Calculated properties

DFT (LDA) predicts that Ag3 Mg1 (Pm3̄m, No. 221) (in the unit cell of MgPd₃) has a density of states within about 0.2 eV of the Fermi level of 0.255 states/eV per atom and a mean Fermi velocity of 12.03 10⁵ m/s. DFT-PBEsol gives zinc oxide (ε_biax = -0.8% in the (0001) plane) a lattice constant a of 3.204 Å, a lattice constant c of 5.256 Å, a density of 5.783 g/cm³, a mean distance to the nearest neighbour of 1.964 Å, a shortest distance from O to its first shell of neighbours of 1.964 Å and a longest distance from O to its first shell of neighbours of 1.970 Å. When unstrained ZnO (wurtzite, P63mc) is measured, a = 3.249, c = 5.205 Å (synthetic). When unstrained ZnO (zincite, P63mc) is measured, the density is 5.6 g/cm³ (synthetic). DFT-PBEsol predicts that an atomically thin sheet of ordered WS₀.₅Se₁.₅ (uniaxially strained in-plane by +1%, normal to a shortest lattice vector) has a hole mass (harmonic mean over directions) of 0.404 m_e. PET-OMat-S+D3(BJ) (machine-learned potential) predicts that B2 Cl8 Mg1 (P3̄m1, No. 164) (remark: without LO-TO splitting) has a highest zone-center phonon frequency of 756 cm⁻¹. r²SCAN+rVV10 predicts that I2 La1 N2 Sb1 (Pmm2, No. 25) (4 GPa) has a density of states within about 0.2 eV of the Fermi level of 0.157 states/eV per atom. MACE-MPA-0 (machine-learned potential) predicts that CdCo3O4 (Pm) (remark: not the ground state) has a lowest optical phonon at the zone centre (negative if imaginary) of 68.66 cm⁻¹. DFT-PBE predicts that monoclinic hafnium oxide (P2₁/c, No. 14) has a volume of 11.8 Å³ per atom. In the lab, it shows a volume of 11.53 Å³/atom (diffraction). DFT-PBEsol gives lead hafnate (I4/m, No. 87) a calculated band gap of 2.25 eV. Experimentally, PbHfO3 (perovskite, Pbam) has a band gap of 3.4 eV (optical measurement). DFT-PBEsol gives Al5InGa2N2As6 (Pm) a formation energy of -0.40 eV per atom. HSE06@PBE gives ordered Sn₀.₁₂₅Si₀.₈₇₅ (P4̄3m, No. 215) a calculated band gap of 0.71 eV. DFT-PBEsol gives HfB (Fm-3m) (on the lattice of HfC) a density of states within about 0.2 eV of the Fermi level of 0.483 states/eV per atom, a mean Fermi velocity of 7.369 10⁵ m/s, a shear modulus (Hill average) of 120.5 GPa, a Young's modulus (Hill average) of 316.2 GPa, an elastic constant C11 of 638.4 GPa and an elastic constant C12 of 101.3 GPa. SCAN predicts that Mg6 S5 Se1 (P3m1, No. 156) (ε_biax = +2% in the (101̄0) plane) has a calculated smallest direct gap of 3.130 eV. MACE-MPA-0 (machine-learned potential) predicts that Fe3NiN (Pm-3m) has a longitudinal speed of sound in a polycrystal of 6.612 km/s, a transverse speed of sound in a polycrystal of 3.504 km/s and an elastic Debye temperature of 532.0 K. DFT-PBEsol predicts that ordered Mg₀.₂₅Zn₀.₇₅O (P3m1, No. 156) (uniaxial [0001] strain of +3%) has a volume of 12.0 Å³ per atom. rev-vdW-DF2 predicts that NiAuSn6Bi2 (C2) (-0.75% biaxial strain in the (010) plane) has a density of states within about 0.2 eV of the Fermi level of 0.448 states/eV per atom. DFT-r2SCAN gives Cd2 Hg2 Se1 Te3 (R3m, No. 160) ((0001) biaxial strain, ε_∥ = +1.5%, ε_⊥ = 0) a mean distance to the nearest neighbour of 2.798 Å, a shortest distance from Te to its first shell of neighbours of 2.851 Å and a longest distance from Te to its first shell of neighbours of 2.864 Å. DFT (LDA) gives ordered Ge₀.₅Si₀.₅O₂ (C2, No. 5) (ε_biax = +0.8% in the (001) plane) a mean electron effective mass of 1.06 electron masses. SCAN predicts that Hf1 O4 W1 (P4/mmm, No. 123) (uniaxial [001] strain of +1.5%) has a density of states within about 0.2 eV of the Fermi level of 0.719 states/eV per atom. WC gives CaCu5-type LaCu₅ a density of states within about 0.2 eV of the Fermi level of 0.656 states/eV per atom. MS2 gives Sb1 V3 (Pm3̄n, No. 223) (in the unit cell of Ta₃Sb) (remark: doubtful) a density of states within about 0.2 eV of the Fermi level of 0.584 states/eV per atom. r²SCAN+SOC gives N1 Si1 W1 Zr1 (R3m, No. 160) (5 GPa) a density of states within about 0.2 eV of the Fermi level of 0.552 states/eV per atom and a mean Fermi velocity of 3.754 10⁵ m/s. DFT-r2SCAN gives Al1 In3 N7 Sc3 (Cm, No. 8) (ε_biax = +3% in the (001) plane) a calculated band gap of 1.67 eV. MACE-MPA-0 (machine-learned potential) gives Al1 Nb6 Pt1 (Pm3̄, No. 200) a volume of 17.6 Å³ per atom. rev-vdW-DF2 gives Ge1 O4 Ti1 (P2₁/c, No. 14) (uniaxial [100] strain of -3%) a volume of 10.1 Å³ per atom. DFT-r2SCAN gives wurtzite gallium arsenide (remark: without LO-TO splitting) a highest zone-center phonon frequency of 271 cm⁻¹. Experimentally, GaAs (P63mc) has a highest zone-centre phonon of 267 cm⁻¹ (nanostructure, Raman scattering at room temperature). DFT-r2SCAN gives Al6 Fe1 Mo1 (C2/m, No. 12) a calculated band gap of 0.00 eV. DFT-PBE predicts that B2 Ba1 Cu1 O5 (C2, No. 5) (ε_biax = +4.5% in the (001) plane) has a lattice constant a of 6.786 Å, a lattice constant b of 9.670 Å, a lattice constant c of 3.911 Å, a density of 3.946 g/cm³, a mean distance to the nearest neighbour of 1.597 Å and a shortest distance from Cu to its first shell of neighbours of 1.984 Å. Experimentally, B2 Ba1 Cu1 O5 (C2) has a = 6.485, b = 9.165, c = 3.971 Å (on the paper's own axes). DFT-PBEsol gives CoNiZnSn (P4mm) (-2.4% biaxial strain in the (001) plane) a density of states within about 0.2 eV of the Fermi level of 0.599 states/eV per atom, a spin polarisation near the Fermi level of -5.10 % and a largest spin moment on one atom of 0.632 μB. DFT-PBEsol predicts that NbMoN2 (P-3m1) (-3% biaxial strain in the (0001) plane) has a strain normal to the (0001) plane of 2.391 %. GFN1-xTB (tight binding) gives Al2 As3 Ga1 (Cm, No. 8) (Cm chemical order, 44% hetero-pairs) a volume of 22.4 Å³ per atom. PET-OMat-S (machine-learned potential) predicts that Ag2 Al1 Ga1 Te4 (I4̄, No. 82) has a volume of 31.6 Å³ per atom. WC gives Lu2Zn17 (R-3m) (remark: doubtful: it includes the strain energy of another functional's geometry) a formation energy of -0.19 eV per atom.